Simulation summary

GGA-PBEsol predicts that triclinic Sr2MgMoO6 has a lattice constant a of 5.537 Å, a lattice constant b of 5.537 Å, a lattice constant c of 5.578 Å, a density of 5.333 g/cm³ and a mean distance to the nearest neighbour of 2.059 Å. Experiment gives it a = 5.569 Å (neutron powder diffraction, on the paper's own axes).
PET-MAD-S 1.6 (machine-learned potential) predicts that Al1 Bi2 I1 S4 (space group #12) has a volume of 26.1 Å³/atom.
HSE06 hybrid DFT predicts that Y2Mo2O7 pyrochlore ([001] axis strained uniaxially by +1.6%) has a net magnetic moment of 0.36 μB/atom.
HSE06+D3 predicts that CS2 (space group Cmce) (remark: doubtful) has a mean electron effective mass of 1.48 m_e.
r2SCAN meta-GGA predicts that Cd1 Mg1 Se1 Te1 (space group #160) has a volume of 30.8 Å³/atom.
PET-OMat-S (machine-learned potential) predicts that Ti2CoAl5 (space group P4/mmm) (remark: without LO-TO splitting) has a highest zone-center phonon frequency of 385 cm-1.
GGA-PBEsol predicts that O8 S2 Sc1 Tl1 (space group #164) has a computed band gap of 4.19 eV.
SOGGA11 predicts that Ba2 Nd1 O6 Ru1 (space group #225) (remark: doubtful) has a volume of 14.7 Å³/atom.
DFT-LDA predicts that Hg2 Li1 Se4 Tl1 (space group #121) has a formation energy of -0.41 eV/atom.
HSE12s predicts that Cd1 Hg3 S1 Te3 (space group #25) (lattice parameters set to ZnHg3STe3 values) has a computed band gap of 0.40 eV.
GGA-PBEsol predicts that Co2 O6 Pd1 Rh1 (space group #146) (R3 chemical order, 25% hetero-pairs) has a net magnetic moment of 0.09 μB/atom.
DFT-LDA predicts that InRhF6 (space group R-3) has an elastic constant C33 of 105.9 GPa, an elastic constant C44 of 48.67 GPa, a Poisson's ratio (Hill average) of 0.321, a longitudinal speed of sound in a polycrystal of 4.336 km/s, a transverse speed of sound in a polycrystal of 2.225 km/s and an elastic Debye temperature of 324.6 K.
TM predicts that Au1 N2 Nb1 (space group #166) has a volume of 13.2 Å³/atom.
GGA-PBEsol gives La2 Mg1 Zn3 (space group #123) (remark: without LO-TO splitting) a highest zone-center phonon frequency of 205 cm-1.
r2SCAN+D4 gives C4H8N10O8 (space group #2) (remark: doubtful) a mean electron effective mass of 4.42 m_e.
SevenNet-l3i5 (machine-learned potential) gives B2 Fe5 (space group #15) (remark: without LO-TO splitting) a highest zone-center phonon frequency of 639 cm-1.
HSE06 hybrid DFT gives In4NSb3 (space group R3m) (at 3 GPa) a volume of 28.3 Å³/atom.
HSE06+D3(BJ) gives As2 Ba1 Nb2 O9 (space group #139) a computed smallest direct gap of 2.265 eV and a median energy of the optical transitions of 7.034 eV.
EAM (force field) gives Ag1 Au8 (space group #139) a lowest optical phonon at the zone centre (negative if imaginary) of 63.49 cm⁻¹.
rVV10 predicts that Pb2 S1 Se1 (space group #160) has an elastic constant C13 of 22.17 GPa, an elastic constant C33 of 53.04 GPa, an elastic constant C44 of 14.15 GPa and a Poisson's ratio (Hill average) of 0.327.
optB88-vdW+U predicts that As1 Ca1 Ru1 (space group #129) has a density of states within about 0.2 eV of the Fermi level of 0.791 states/eV per atom.
r2SCAN meta-GGA predicts that Mg5Cd (space group Amm2) has a density of 2.950 g/cm³, a mean distance to the nearest neighbour of 3.118 Å, a lattice constant a of 5.091 Å, a lattice constant b of 3.175 Å, a lattice constant c of 16.30 Å and a mean distance from the Cd site to its 12 nearest neighbours of 3.131 Å.
HSE06 hybrid DFT gives Mg5 Sc3 (space group #65) a density of states within about 0.2 eV of the Fermi level of 0.574 states/eV per atom, a shear modulus (Hill average) of 30.74 GPa, a Young's modulus (Hill average) of 76.10 GPa, a Poisson's ratio (Hill average) of 0.238, a longitudinal speed of sound in a polycrystal of 6.228 km/s and a transverse speed of sound in a polycrystal of 3.653 km/s.
GGA-PBEsol gives LaYScAlO6 (space group R3) (-1.5% uniaxial strain along [11-20]) an energy relative to the unstrained cell of 2.029 meV/atom and a uniaxial stress, positive in tension of -3.362 GPa.